[DFT-PBEsol] ordered ZrSi0.5Ge0.5 (Pmmm, no. 47): lowest zone-center optical phonon frequency (negative if imaginary) = 89.56 cm-1
[DFT-PBE] Ni2LaGe2 (I4/mmm, no. 139): formation energy from the elements = -0.69 eV/atom
[DFT-PBE] AlGaCoPd (P4mm, no. 99): net magnetization = 0.12 μB/atom
[DFT-r2SCAN] TiZrHfN3 (C2/m, no. 12): calculated bandgap = 0.00 eV
[DFT-PBE] VZrN2 (P-6m2, no. 187), at a pressure of 7.5 GPa: electronic DOS in a window of about ±0.2 eV centered on the Fermi energy = 0.481 states/eV per atom, ⟨v_F⟩ = 3.083 10⁵ m/s
[GFN1-xTB (tight binding)] AlAs (Pa-3): compression modulus = 67 GPa; vs measured: AlAs (F-43m): bulk modulus = 74 GPa (X-ray diffraction in a diamond anvil cell)
[DFT-PBEsol] Mg3Se2S (Cmc21), +0.5% biaxial strain in the (010) plane: unit-cell edge length a = 12.53 Å, b-axis length = 7.152 Å, c lattice constant = 6.687 Å, density = 2.914 g/cc, mean nearest-neighbour distance = 2.491 Å, shortest bond length from S to its first coordination sphere = 2.451 Å
[MACE-MPA-0 (machine-learned potential)] ZnCu (R-3m, no. 166), (0001) in-plane biaxial strain of +2.25%, no out-of-plane cell relaxation: energy difference ΔE with respect to the unstrained lattice = 8.909 meV per atom, average in-plane stress (tensile positive) = 4.545 GPa
[MACE-MPA-0+D3(BJ) (machine-learned potential)] MoWSe2Te2 (P-6m2, no. 187): shear modulus (VRH average) = 23.82 GPa, modulus of elasticity (Hill average) = 60.18 GPa, elastic stiffness coefficient c11 = 142.2 GPa, elastic stiffness coefficient c12 = 34.60 GPa, elastic stiffness coefficient c13 = 11.65 GPa, elastic stiffness coefficient c33 = 45.58 GPa
[rigid-ion Morse (force field)] ScAlO3 (R32), +1.5% uniaxial strain along [0001]: cell volume per atom = 10.2 Å³ per atom; vs measured: unstrained ScAlO3 (Pnma): volume = 9.30 Å³/atom (293 K, diffraction)
[MACE-MPA-0 (machine-learned potential)] NbTiCN (P4/mmm, no. 123): shear modulus (VRH average) = 166.8 GPa, modulus of elasticity (Hill average) = 422.9 GPa, elastic stiffness coefficient c11 = 535.6 GPa, elastic stiffness coefficient c12 = 253.8 GPa, elastic stiffness coefficient c13 = 160.4 GPa, elastic stiffness coefficient c33 = 520.0 GPa; vs measured: NbTiCN (alloy, Fm-3m): Young's modulus = 460 GPa (sound velocity)
[PET-OMat-S (machine-learned potential)] Al2InP2As (P3m1, no. 156) (remark: without LO-TO splitting): ω_max(Γ) = 425 cm-1
[MACE-MPA-0 (machine-learned potential)] VWC2 (Pmm2, no. 25): lowest zone-center optical phonon frequency (negative if imaginary) = 175.1 cm-1
[DFT-PBEsol] yttrium niobate (P2_1/c, no. 14) (remark: doubtful): conduction-band effective mass = 0.66 m_0
[DFT-PBEsol] CoPtGeSi (Pmn2_1, no. 31): electronic DOS in a window of about ±0.2 eV centered on the Fermi energy = 0.249 states/eV per atom
[DFT-PBE] NiCdSe2 (R3m, no. 160), (0001) biaxial strain, ε = +0.8%: ε_⊥ (normal to the (0001) plane) = -0.670 %
[DFT (LDA)] germanium selenide, 2D sheet, +2.4% uniaxial strain along the shortest lattice vector: lowest zone-center optical phonon frequency (negative if imaginary) = 31.90 cm-1
[DFT-PBE] Co2Pd (P6_3/mmc, no. 194): density = 9.677 g/cc, mean nearest-neighbour distance = 2.457 Å, unit-cell edge length a = 4.185 Å, c lattice constant = 5.074 Å, average distance from the Co site to its first coordination shell = 2.661 Å
[MACE-MPA-0 (machine-learned potential)] ordered Ta0.5Nb0.5C (C2/m, no. 12): lowest zone-center optical phonon frequency (negative if imaginary) = 89.96 cm-1
[DFT-PBE] AgHgAsS3 (Cc), -0.5% biaxial strain in the (001) plane: distance from As to its farthest first-shell neighbor = 2.327 Å, ε_⊥ (normal to the (001) plane) = 0.454 %
[DFT-PBE] W2NbS6, 2D sheet, under an in-plane biaxial strain of -2%: calculated bandgap = 0.00 eV
[PET-OMat-S (machine-learned potential)] hexagonal iron selenide: shear modulus (VRH average) = 19.39 GPa, modulus of elasticity (Hill average) = 54.73 GPa, elastic stiffness coefficient c11 = 132.6 GPa, elastic stiffness coefficient c12 = 99.79 GPa, elastic stiffness coefficient c13 = 79.15 GPa, elastic stiffness coefficient c33 = 144.2 GPa
[DFT-PBEsol] D022 tantalum trialuminide: density = 6.971 g/cc, mean nearest-neighbour distance = 2.709 Å, unit-cell edge length a = 3.831 Å, c lattice constant = 8.502 Å, mean Ta-site bond distance (CN = 12) = 2.810 Å; vs measured: density = 7.02 g/cm³ (given as specific gravity), a = 3.841, c = 8.54 Å (293 K, diffraction)
[DFT (LDA)] rock-salt vanadium monohydride: density = 5.945 g/cc, mean nearest-neighbour distance = 1.936 Å, unit-cell edge length a = 3.872 Å, mean H-site bond distance (CN = 6) = 1.936 Å; vs measured: VH (phase not stated): density = 5.4 g/cm³